Calculated properties

formula; space group; case; functional; remark; result; measured
ScZn3AlO6; R3m; -2.25% biaxial strain in the (11-20) plane, other dimensions held; GGA-PBEsol; -; calculated band-gap energy 2.16 eV; -
AlAuF6; R-3; -; r²SCAN; doubtful: a missing or small moment may come from starting with too little spin, or none; formation enthalpy -2.30 eV/atom; -
Hf4ZrRh; P4/mmm; -; LDA; -; "reflectance at 589 nm 55.93 %; 589 nm refractive index 3.274; 589 nm extinction coefficient 3.384; 193 nm refractive index 1.200; 193 nm extinction coefficient 2.288"; -
C20H17N3O3; P1; at 1.5 GPa; CAM-B3LYP; -; calculated direct band gap 6.906 eV; -
Ag2Cr2SnS6; C2/m; C2/m order with 33% unlike pairs; HSE; doubtful: the cells may differ in a second way, such as a distortion that only some of them made, so their differences needn't come from the stated change; calculated band-gap energy 0.45 eV; -
La2Au6Tl; P-3m1; on the lattice of La2Au6Al; r²SCAN; -; "C33 170.6 GPa; C44 38.37 GPa; Poisson's ratio νH in the Hill approximation 0.419; longitudinal acoustic velocity (polycrystalline average) 3.259 km s⁻¹; transverse elastic wave velocity in the polycrystal 1.216 km s⁻¹; ΘD (elastic) 147.3 K"; -
Mg4CuGa; I422; at 8 GPa; GGA-PBEsol; -; near-Fermi-level density of states (DOS, window half-width ≈ 0.2 eV) 0.360 states/eV per atom; -
BaZnHgGa2; Imm2; -; r²SCAN+SOC; -; near-Fermi-level density of states (DOS, window half-width ≈ 0.2 eV) 0.395 states/eV per atom; -
Co2NiPtAl4; Pmm2; -; optB88-vdW; -; calculated band-gap energy 0.00 eV; -
LuGaO3; Pm-3m; -; vdW-DF-C09; -; "orientationally averaged effective hole mass (harmonic average) 0.768 m₀; Hill-averaged shear modulus GH 106.5 GPa; aggregate Young's modulus Y (VRH) 271.0 GPa; C11 361.0 GPa; C12 116.0 GPa"; -
Fe5BPb2; I4/mcm; -; GGA-PBEsol; "doubtful: it relaxed to a cell whose proportions differ from the given one's by over 8%; without LO-TO splitting"; highest optical phonon frequency at Γ 519 cm-1; -
Ge2Ga2Te5; P-3m1; -; r²SCAN+rVV10; -; formation enthalpy -0.13 eV/atom; -
AgCuIn2S4; I-42m; -; vdW-DF-cx; doubtful: it includes the strain energy of another functional's geometry; formation enthalpy -0.50 eV/atom; -
Ba2CaMoO6; I4/m; -; SCAN+rVV10; -; V/N 14.6 Å^3/atom; Ba2CaMoO6 (Fm-3m): volume = 14.71 Å³/atom (diffraction)
CaTiIrGa; F-43m; -; PET-OMAD-S (machine-learned potential); -; frequency of the lowest Γ-point optical mode (negative values denote imaginary frequencies) 128.1 cm-1; -
MnGa2BiO8; Cmmm; -; GGA-PBEsol; -; formation enthalpy -1.41 eV/atom; -
ordered CaNiSi0.75Ge0.25; R3; +1.5% biaxial strain in the (0001) plane; SevenNet-0 (machine-learned potential); -; "energy difference ΔE with respect to the unstrained lattice 2.120 meV/atom; mean in-plane normal stress in the tension-positive convention 1.127 GPa"; -
C10H2CuF12O4; P-1; -; r²SCAN+D3(BJ)-ATM; -; magnetic moment per atom 0.03 Bohr magnetons per atom; -
Mo4Ir; I4/m; -; r²SCAN; -; "ρ 12.43 g/cc; mean nearest-neighbour distance 2.660 angstrom; lattice parameter along the a axis 6.936 angstrom; lattice parameter c 3.200 angstrom; mean Ir-site bond distance (CN = 14) 2.902 angstrom"; -
MgZn5Se2Te4; P3m1; +1.5% uniaxial strain along [1-100]; r²SCAN; -; "energy difference ΔE with respect to the unstrained lattice 1.141 meV/atom; tension-positive uniaxial stress 0.925 GPa"; -
Sc2TiAs3; I4/mmm; -; LDA; -; near-Fermi-level density of states (DOS, window half-width ≈ 0.2 eV) 0.442 states/eV per atom; -
Ti4GaSn; P-6m2; -; vdW-DF3-opt1; -; calculated band-gap energy 0.00 eV; -
Cr3NbTi2N6; P3m1; -; LDA; doubtful: it includes the strain energy of another functional's geometry; formation enthalpy -1.29 eV/atom; -
Sr4N2FI; R-3m; -; GGA-PBEsol; -; formation enthalpy -1.59 eV/atom; -
TaRuCoCu; Pmmm; -; LDA; -; magnetic moment per atom 0.10 Bohr magnetons per atom; -
Mo2NbGe2; P4/mbm; -; SevenNet-l3i5 (machine-learned potential); -; bulk modulus K 178 GPa; -
Zr4Ta2SiC4; C2/m; at 2 GPa; r²SCAN; -; "d_max from Si to its first coordination shell 2.523 angstrom; ΔV/V -1.082 %"; -
La2CuO4; Cmce; +3% biaxial strain in the (001) plane; GGA-PBEsol; -; V/N 13.6 Å^3/atom; unstrained La2CuO4 (Cmce): volume = 13.63 Å³/atom (diffraction)
ordered In2.5Ga0.5Te4; I-4; at 0.5 GPa; r²SCAN; -; V/N 32.7 Å^3/atom; -
BaIrGa2; P6_3/mmc; -; LAK; doubtful: it includes the strain energy of another functional's geometry; ΔE (vs. Cmcm phase) 2.42 meV/atom; -
ZnB2O4; I4/m; -; mTASK; doubtful; orientationally averaged effective hole mass (harmonic average) 2.925 m₀; -
TaCoCu4; F-43m; -; MACE-MPA-0 (machine-learned potential); -; bulk modulus K 194 GPa; -